First-principles data

Compound	Space group	Case	Method	Remark	Result	experiment
ordered K1.25Li0.75O	P-43m, No. 215	-	PBEsol	-	volume 17.4 Å³/atom	-
ordered In0.5Al0.5Cl3	C2, No. 5	(001) in-plane biaxial strain of +1%	r2SCAN+D3(BJ)	without LO-TO splitting	highest zone-center phonon frequency 369 cm-1	-
Al2AsInP2	I-4m2, No. 119	-	GFN1-xTB (tight binding)	-	volume 22.9 Å³/atom	-
ordered ZnSi0.5Ge0.5N2	Pc, No. 7	-	HSE12s	-	calculated band gap 4.41 eV	-
chalcostibite CuSbS2	Pnma	-	DSH	-	calculated smallest direct gap 1.850 eV	smallest direct gap = 1.41 eV (orthorhombic chalcostibite, powder, UV-VIS-NIR diffuse reflectance)
Cl6MgMo	R-3, No. 148	-	TM	-	density of states within about 0.2 eV of the Fermi level 0.386 states/eV per atom; spin polarisation near the Fermi level 100 %; largest spin moment on one atom 1.672 μB	-
CuHfPdSn	F-43m, No. 216	-	BLYP	-	lowest optical phonon at the zone centre (negative if imaginary) 96.37 cm⁻¹	-
ordered Zn0.5Cd0.5AlBr4	P1, No. 1	in the ZnCdAl2Cl8 lattice	HSE06+D3(BJ)	-	calculated smallest direct gap 4.050 eV	-
BePbSb2	I-42d, No. 122	(100) in-plane biaxial strain of +2%	PET-OMAD-S (machine-learned potential)	without LO-TO splitting	highest zone-center phonon frequency 478 cm-1	-
Ag2GeLaSi	I4mm, No. 107	(001) in-plane biaxial strain of +2.4%	r2SCAN	-	volume 20.9 Å³/atom	-
L12 Pt3Ti	Pm-3m, No. 221	under uniaxial strain of +2% in the [111] direction, other dimensions fixed	LAK	-	calculated band gap 0.00 eV	-
CHf2N3Ti2	Pmmm, No. 47	in the Hf2Zr2CN3 lattice	r2SCAN	-	mean distance to the nearest neighbour 2.259 Å; mean distance from the Ti site to its 6 nearest neighbours 2.296 Å	-
ordered TiGe0.5Si1.5	C2, No. 5	-	r2SCAN+rVV10	doubtful: it includes the strain energy of another functional's geometry	formation energy -0.50 eV/atom	-
K2NaO4Sb	I-4, No. 82	-	r2SCAN+D3(BJ)	-	formation energy -1.76 eV/atom	-
Hg2Zn3S2Te3	Imm2	-	PBEsol	-	volume 26.6 Å³/atom	-
LuMn2Si2	I4/mmm, No. 139	-	TM	-	formation energy -0.71 eV/atom	-